Within PET-OMAD-S (machine-learned potential), MgPbO2 (Amm2) is found to have a mean atomic volume of 14.2 Å3/atom. Within GFN1-xTB (tight binding), Ge (Cmcm) is found to have a frequency of the lowest Γ-point optical mode (negative values denote imaginary frequencies) of 24.87 cm^-1. Within PBE, ZnGeO2 (P4mm) is found to have a me* of 0.84 m0. Within PBEsol, YSc2InN4 (Pmm2) (-1% biaxial strain in the (001) plane) is found to have a me* of 0.25 m0. Within PET-OMAD-S (machine-learned potential), LiSbSe2 (Cm) (+3% biaxial strain in the (001) plane) is found to have a mean atomic volume of 24.0 Å3/atom. Within PET-MAD-S 1.6 (machine-learned potential), Li2ScTa (Pmm2) (+1.5% strain applied along the [100] axis) is found to have a total energy per atom referenced to zero strain of 1.468 meV per atom and a σ_uniaxial (tensile > 0) of 1.590 GPa. zincblende VN was studied in PBEsol (remark: not the ground state), where its mean atomic volume equals 10.6 Å3/atom. Experimentally, VN (Fm-3m) has a volume of 8.82 Å³/atom (293 K, diffraction). Within MACE-MPA-0 (machine-learned potential), RhIr3O8 (Cmmm) is found to have a Voigt–Reuss–Hill shear modulus of 76.97 GPa and a Hill-averaged Young's modulus of 208.6 GPa. Within PBE+D3(BJ), Ga4TeSe2S (P3m1) is found to have a directional harmonic mean hole mass ⟨1/mh*⟩⁻¹ of 0.272 m0, a Voigt–Reuss–Hill shear modulus of 18.90 GPa, a Hill-averaged Young's modulus of 46.97 GPa, a c11 of 88.34 GPa and a c12 of 22.71 GPa. Within GFN1-xTB (tight binding), InN (F-43m) (+3% (111) biaxial strain) is found to have a mean atomic volume of 18.0 Å3/atom. Measurements on unstrained InN (P63mc) find a volume of 15.39 Å³/atom (diffraction). Zn6S3SeTe2 (P3m1) was studied in HSE06@PBE, where its calculated band-gap energy equals 1.23 eV. Within GFN1-xTB (tight binding), AgCuHgI4 (P222) is found to have a frequency of the lowest Γ-point optical mode (negative values denote imaginary frequencies) of 43.02 cm^-1. Within WC, TiGeSi (C2/c) (+2% strain applied along the [001] axis) is found to have a density of states within about 0.2 eV of the Fermi energy of 0.389 states/eV per atom. Within PBE, Fe2GeSi (P21) (pressurized to 4.5 GPa) is found to have a net spin moment of 0.49 μB/atom. Experimentally, FeSi0.5Ge0.5 (alloy, cubic FeSi type, P213) at ambient pressure has a saturation moment per atom of 0.1 μB (polycrystal, 5 K, spontaneous moment, SQUID magnetometry). Within PBEsol, TlSrWNbO6 (F-43m) (at the lattice parameters of KSrWNbO6) is found to have a density of states within about 0.2 eV of the Fermi energy of 0.241 states/eV per atom. PbSc2SnO6 (R32) was studied in PBEsol, where its mean atomic volume equals 12.9 Å3/atom. Within HSE06@PBE, chalcopyrite MgSiN2 is found to have a calculated band-gap energy of 4.78 eV. Experiment gives MgSiN2 (Pna21) a band gap of 5.6 eV (X-ray emission and absorption). TaWCo6 (P-6m2) (+2.4% uniaxial strain along [11-20], other dimensions held) was studied in PET-MAD-S 1.6 (machine-learned potential), where its total energy per atom referenced to zero strain equals 8.485 meV per atom and its σ_uniaxial (tensile > 0) equals 9.615 GPa. maricite NaMnPO4 (-1% (100) biaxial strain) was studied in r²SCAN+rVV10 (remark: not the ground state), where its maximum local spin moment equals 4.196 μB. Within PBE, Hf4SnGeSi2O16 (P-4m2) (+1.5% biaxial strain in the (001) plane) is found to have a mean atomic volume of 12.0 Å3/atom. Within rev-vdW-DF2, CdSnO2 (P4/nmm) is found to have a directional harmonic mean hole mass ⟨1/mh*⟩⁻¹ of 0.783 m0. Within LDA, MgAl (P2/m) (+1% strain applied along the [001] axis) (remark: doubtful) is found to have a total energy per atom referenced to zero strain of 0.210 meV per atom. Cu2AlGaS4 (I-4) (-1% (001) biaxial strain) was studied in PBE, where its me* equals 0.18 m0. Within PBEsol, Mg2TlAlCl8 (Cmmm) (pressurized to 1.5 GPa) is found to have a calculated band-gap energy of 1.81 eV. Within r2SCAN, Sr2ZrHfO6 (P4/mmm) (pressurized to 8 GPa) is found to have a me* of 0.49 m0. BaPbSn2O6 (I4mm) (at the lattice parameters of BaPbTi2O6) was studied in revTPSS (remark: doubtful), where its directional harmonic mean hole mass ⟨1/mh*⟩⁻¹ equals 1.134 m0. Within PBE+D3, GeSiN2O (Cm) (-3% uniaxial strain along [100]) is found to have a me* of 0.46 m0. SnO2 (P3121) was studied in LDA, where its formation energy per atom equals -1.62 eV atom⁻¹. As measured, SnO2 (tetragonal, P42/mnm) has a formation enthalpy of -581 kJ/mol (293 K). Within PBE, PbHfS3 (Pnma) (-1% strain applied along the [010] axis) is found to have a total energy per atom referenced to zero strain of 0.751 meV per atom and a σ_uniaxial (tensile > 0) of -0.935 GPa. MgBi2TiO6 (R-3) was studied in MACE-MPA-0 (machine-learned potential), where its Voigt–Reuss–Hill shear modulus equals 61.35 GPa, its Hill-averaged Young's modulus equals 152.7 GPa, its c11 equals 200.9 GPa, its c12 equals 75.99 GPa, its c13 equals 40.15 GPa and its c33 equals 185.6 GPa. NbCoNi2Al2 (Amm2) was studied in PBEsol, where its mean atomic volume equals 12.5 Å3/atom. Within HSE06, Y2HfTiO7 (Cm) (+1% (100) biaxial strain) is found to have a calculated band-gap energy of 5.92 eV.